Simulation summary

[r2SCAN] Au3PTe4 in I-42m, on the lattice of Cu3PTe4: mean nearest-neighbour (NN) spacing = 2.501 angstrom, average nearest-neighbor distance at the 4-coordinate Au site = 2.589 angstrom
[WC] tetragonal Na2HgO2 in I4/mmm, +1.6% biaxial strain parallel to (001): electron band mass = 0.55 m_e
[PBE] monoclinic TiNb2N3 in C2/m: formation energy from the elements = -1.23 eV per atom
[PBE] rhombohedral Pb5Sn2S5Se2 in R3m, +3% biaxial strain parallel to (10-10): cell parameter along the c axis = 75.23 angstrom, ρ = 6.654 g/cm^3, mean nearest-neighbour (NN) spacing = 2.895 angstrom, minimum first-shell distance around S = 2.872 angstrom, longest S–neighbour distance in the first coordination sphere = 3.199 angstrom, strain perpendicular to the (10-10) plane = -2.062 %
[LDA] ZrTiSe4 in P-3m1: atomic volume = 22.0 Å^3/atom [measured: ZrTiSe4 (P2/m): volume = 23.13 Å³/atom (diffraction)]
[optB88-vdW] cubic ordered Mg0.75Zn0.25O in Pm-3m: atomic volume = 9.8 Å^3/atom
[RPBE] ScInTe3, free-standing 2D crystal (remark: doubtful): conduction band minimum below the vacuum level = 3.75 eV
[PBE] Ti2NbTa2C5 in R3m: a = 3.134 angstrom, cell parameter along the c axis = 38.27 angstrom, ρ = 9.347 g/cm^3, mean nearest-neighbour (NN) spacing = 2.207 angstrom, minimum first-shell distance around C = 2.182 angstrom, longest C–neighbour distance in the first coordination sphere = 2.238 angstrom
[PET-OMat-S (machine-learned potential)] cubic Ni3Si in Pm-3m, +2.4% biaxial strain parallel to (111): lowest zone-center optical phonon frequency (negative if imaginary) = 161.6 cm⁻¹
[PBEsol] rhombohedral Na2NbBiO6 in R3: atomic volume = 13.7 Å^3/atom
[PBEsol+SOC] monoclinic ordered AlTe0.25Se0.25S0.5 in Pm: mh* (harmonic average over directions) = 0.846 m_e
[PBEsol] tetragonal Ca2TiSnO6 in P4/mmm: electron band mass = 0.40 m_e